{"compound": "VTaNbC3", "space_group": "I4mm, tetragonal", "method": "MACE-MPA-0 (machine-learned potential)", "G_VRH [GPa]": 190.9, "isotropic Young's modulus in the Voigt–Reuss–Hill (VRH) scheme [GPa]": 477.0, "elastic stiffness c11 [GPa]": 585.8, "elastic stiffness c12 [GPa]": 254.1, "elastic stiffness c13 [GPa]": 141.7, "elastic stiffness c33 [GPa]": 612.1}
{"compound": "AlB2P3", "space_group": "P63mc, hexagonal", "system": "germanium-for-boron substitution (Ge_B) (site 2 of 2), site fraction 1/16", "method": "PBEsol", "DOS within ~0.4 eV of E_F [states/eV per atom]": 0.149}
{"compound": "Ta5Si3", "space_group": "Fmmm, orthorhombic", "system": "nickel-for-silicon substitution (Ni_Si) (9-fold site), site fraction 1/12", "method": "r2SCAN+rVV10", "DOS within ~0.4 eV of E_F [states/eV per atom]": 0.289}
{"compound": "Sc3Zr3MnAs2", "space_group": "P31m", "system": "Na substituting for Zr, 1 in 9", "method": "r2SCAN+rVV10+SOC", "DOS within ~0.4 eV of E_F [states/eV per atom]": 0.881}
{"compound": "Ru6IrAg", "space_group": "P4/mmm, tetragonal", "method": "r2SCAN+SOC", "DOS within ~0.4 eV of E_F [states/eV per atom]": 1.136}
{"compound": "GaAlS2Se", "space_group": "Cm, monoclinic", "system": "neutral vacancy on the sulfur sublattice (V_S) (2-fold site), supercell size: 30 atoms, reference: pure elements", "method": "TM", "remark": "doubtful: it includes the strain energy of another functional's geometry", "E_f [eV]": 2.16}
{"compound": "Sc3IrO", "space_group": "R-3c, rhombohedral", "method": "HSE06", "remark": "doubtful: it includes the strain energy of another functional's geometry", "ΔH_f [eV atom⁻¹]": -1.78}
{"compound": "Sb4STe5", "space_group": "Cm, monoclinic", "system": "2D slab, 2 layers thick", "method": "r2SCAN+D3(BJ)", "remark": "doubtful", "ionization potential [eV]": 4.62}
{"compound": "TaFeTe2", "space_group": "P3m1, trigonal", "system": "2D slab, 2 layers thick", "method": "optB86b-vdW", "DOS within ~0.2 eV of E_F [states/eV per atom]": 0.524, "spin polarisation near the Fermi level [%]": -49.75, "maximum atom-resolved spin moment [Bohr magnetons]": 0.895}
{"compound": "PdP2S6", "space_group": "C2, monoclinic", "system": "2D slab, layer number N = 1", "method": "v2-sregTM", "conduction band minimum below the vacuum level [eV]": 5.36}
{"compound": "NbWS2Te2", "system": "neutral S-on-Te antisite (next to 2 Nb and 1 W) in a sheet, 36-atom cell", "method": "SOGGA", "remark": "doubtful", "vacuum work function [eV]": 4.97}
{"compound": "ScPtGaAl", "space_group": "Cmc21, orthorhombic", "system": "(010) face, 9.7 Å thick film", "method": "r2SCAN", "DOS within ~0.2 eV of E_F [states/eV per atom]": 0.530}
{"compound": "Rb2Hg3Sn2S8", "space_group": "P-1, triclinic", "method": "r2SCAN+D3(BJ)-ATM", "ΔH_f [eV atom⁻¹]": -0.70}
{"compound": "Ti5TaIn4", "space_group": "P4/mmm, tetragonal", "system": "(101) face, 11.7 Å thick film", "method": "r2SCAN+D3(BJ)-ATM", "computed E_g [eV]": 0.00}
{"compound": "Y3Sc2InN6", "space_group": "P2/m, monoclinic", "system": "neutral scandium-on-yttrium antisite defect (Sc_Y) (site 2 of 2), 24-atom supercell", "method": "sX-LDA", "computed largest eigenvalue gap in the neighborhood of the Fermi level [eV]": 1.199, "computed ε(lowest unoccupied) − ε(highest occupied) [eV]": 1.199}
{"compound": "PtTe2", "space_group": "C2/m", "method": "LDA", "volume per atom [Å³ per atom]": 25.6, "measured": "PtTe2 (P-3m1): volume 24.43 Å³/atom (diffraction)"}